Task: estimate the r2SCAN + SOC result for LaFeGa2 [Cmcm, no. 63].
Answer: magnetic anisotropy constant 0.77 MJ/m³ and magnetic anisotropy energy 0.39 meV per magnetic atom

Q: What does r2SCAN give for SrScSi4N7 [P63mc]?
A: The mean Bader charge (Sr) is 1.57 e, the mean Bader charge (Sc) is 2.05 e, the mean Bader charge (Si) is 3.15 e and the mean Bader charge (N) is -2.32 e.

Task: estimate the r2SCAN result for Tb3Ni13B2 [P6/mmm, no. 191].
Answer: formation energy -0.4 eV/atom

Task: estimate the r2SCAN result for NiPdTe2 [P-1, no. 2].
Answer: states at the Fermi level 0.47 per eV per atom

Measurements on LiCrSi2O6 (P21/c) find an ordered moment of 2.06 μB (for Cr, by neutron diffraction).
Q: What does HSE06 give for LiCrSi2O6 [C2/c]?
A: The sizes of the largest moments within atomic spheres (Cr) is 2.42 μB.

Q: What does r2SCAN+rVV10 shifted to the HSE06 gap give for BaYbI4 [P2/m]?
A: The refractive index at 589 nm (perpendicular to the bc plane) is 1.86, the refractive index at 589 nm (along b) is 1.93 and the refractive index at 589 nm (along c) is 1.95.

Q: What does r2SCAN give for chernovite-(Y) (yttrium arsenate)?
A: The electron mass (in the ab plane) is 0.52 m_e and the electron mass (along c) is 0.47 m_e.

Q: What does r2SCAN+rVV10 give for C12H16Cl2CuN4O4 [P21/c, no. 14]?
A: The other spins edge below the valence band top is 0.31 eV and the other spins edge above the conduction band bottom is 0.48 eV.

Task: estimate the r2SCAN result for Ca3Ag2Ge4 [C2/m, no. 12].
Answer: unscreened plasma energy of free electrons 3.39 eV, least unscreened plasma energy over polarisations 2.10 eV, lowest plasmon 13.22 eV, sunlight absorbed by an opaque piece 53 %, daylight through a 10 nm film 37 % and width of hyperbolic range 0.00 eV

Task: estimate the r2SCAN result for Ca2Rh5Si4 [Fmmm].
Answer: computed band gap 0.0 eV

Task: estimate the r2SCAN result for LaPtIn2 [Cmcm, no. 63].
Answer: unscreened plasma energy of free electrons 4.55 eV, least unscreened plasma energy over polarisations 2.80 eV, lowest plasmon 12.14 eV, plasmonic quality −ε1/ε2 at 633 nm 0.12, sunlight absorbed by an opaque piece 43 % and daylight through a 10 nm film 33 %

Task: estimate the r2SCAN+U result for MgFeAlO4 [Imma, no. 74].
Answer: electron mass (along a) 16 m_e and electron mass (along b) 19 m_e

Task: estimate the r2SCAN result for LaY2MgCo [P4/mmm].
Answer: resistivity times mean free path along worst axis 15.6 ×10⁻¹⁶ Ω m² and spin polarisation of current 8 %

As measured, YRuO3 (Pnma) has an ordered moment of 0.33 μB (for Ru, 1.7 K, neutron powder diffraction).
Task: estimate the HSE06 result for YRuO3 [Pnma, no. 62].
Answer: sizes of the largest moments within atomic spheres (Ru) 0.62 μB

Task: estimate the r2SCAN result for LiCeCuS3 [P21/m, no. 11].
Answer: mean Bader charge (Li) 0.90 e, mean Bader charge (Ce) 1.93 e, mean Bader charge (Cu) 0.47 e and mean Bader charge (S) -1.10 e

Task: estimate the r2SCAN shifted to the HSE06 gap result for RbLiCu2(SO4)2(OH)·H2O [Cm].
Answer: refractive index at 589 nm (along b) 1.39, refractive index at 589 nm (at 42° from a) 1.65 and refractive index at 589 nm (at 26° from c) 1.71

Task: estimate the r2SCAN result for TiNi9As2 [P4/mmm, no. 123].
Answer: field gradient Vzz (Ti) 0.80 ×10²¹ V/m², field gradient's asymmetry (Ti) 0.00, quadrupole coupling size (Ti) 4.79 MHz, highest NQR line (Ti) 1.03 MHz, field gradient Vzz (As) 1.83 ×10²¹ V/m² and field gradient's asymmetry (As) 0.00

Task: estimate the r2SCAN+rVV10 result for CuPO3F·2H2O [P21/c].
Answer: computed least direct gap 1.76 eV

Task: estimate the r2SCAN+rVV10 result for Sr6SbP3 [P21/m, no. 11].
Answer: field gradient Vzz (Sb) -4.43 ×10²¹ V/m², field gradient's asymmetry (Sb) 0.81, quadrupole coupling size (Sb) 58.1 MHz and highest NQR line (Sb) 15.9 MHz

Task: estimate the r2SCAN result for TiPt6Zn [P4/mmm, no. 123].
Answer: elastic constant (C11) 349 GPa, elastic constant (C12) 192 GPa, elastic constant (C13) 199 GPa, elastic constant (C33) 342 GPa, elastic constant (C44) 116 GPa and elastic constant (C66) 118 GPa

Task: estimate the r2SCAN shifted to the HSE06 gap result for Tl2PuTa3O12 [R-3m, no. 166].
Answer: refractive index at 589 nm (across c) 2.38 and refractive index at 589 nm (along c) 2.43

Q: What does r2SCAN give for ScPd2AgGa2 [P-3m1, no. 164]?
A: The mean Bader charge (Sc) is 1.63 e, the mean Bader charge (Pd) is -0.90 e, the mean Bader charge (Ag) is -0.19 e and the mean Bader charge (Ga) is 0.18 e.

Q: What does r2SCAN give for CaMg6Cu6 [Immm, no. 71]?
A: The interband ε2 (3 eV) is 6.6 and the interband ε2 (5 eV) is 3.2.

Task: estimate the r2SCAN result for Au5In4Ga [P1, no. 1].
Answer: electrons per atom (filled shells, Au 5d) 9.6, band centre from the Fermi level (filled shells, Au 5d) -4.88 eV, electrons per atom (filled shells, In 5s) 1.4, band centre from the Fermi level (filled shells, In 5s) -5.17 eV, electrons per atom (filled shells, In 5p) 1.9 and band centre from the Fermi level (filled shells, In 5p) -3.91 eV

Task: estimate the r2SCAN+rVV10 result for Cu2ScSb2O4Se2 [I4/mmm, no. 139].
Answer: field gradient Vzz (Cu) 1.28 ×10²¹ V/m², field gradient's asymmetry (Cu) 0.00, quadrupole coupling size (Cu) 6.80 MHz, highest NQR line (Cu) 3.40 MHz, field gradient Vzz (Sc) -0.33 ×10²¹ V/m² and field gradient's asymmetry (Sc) 0.00

Q: What does r2SCAN give for MgPdPtGa [F-43m, no. 216]?
A: The computed band gap is 0.0 eV.

Task: estimate the r2SCAN result for TiCrGe [I4/mmm, no. 139].
Answer: electrons per atom (filled shells, Ti 3d) 3.0, band centre from the Fermi level (filled shells, Ti 3d) -1.77 eV, electrons per atom (filled shells, Cr 3d) 5.0, band centre from the Fermi level (filled shells, Cr 3d) -2.42 eV, electrons per atom (filled shells, Ge 4s) 1.4 and band centre from the Fermi level (filled shells, Ge 4s) -9.46 eV

Q: What does r2SCAN+rVV10 shifted to the HSE06 gap give for PaSnSe3 [P21/m, no. 11]?
A: The computed onset above band gap is 0.27 eV, the onset of direct absorption at 10 per μm is 3.21 eV, the direct absorption at 589 nm is 5.4 per μm and the efficiency of an ideal solar cell 0.5 μm thick by direct absorption is 23.0 %.

Q: What does r2SCAN give for CaAgIn4 [Cmcm, no. 63]?
A: The nearest neighbours (Ag–In) is 2.80 Å, the nearest neighbours (In–In) is 3.04 Å and the nearest neighbours (Ca–In) is 3.20 Å.

Task: estimate the r2SCAN+U result for LiScVF6 [P42nm].
Answer: hole mass (along c) 40 m_e

Q: What does r2SCAN give for AlTeS2 [R-3m] (remark: elastically unstable)?
A: The density is 4.21 g/cm³.

Task: estimate the r2SCAN+rVV10 result for GaAlSeS [P3m1, no. 156].
Answer: formation energy -0.8 eV/atom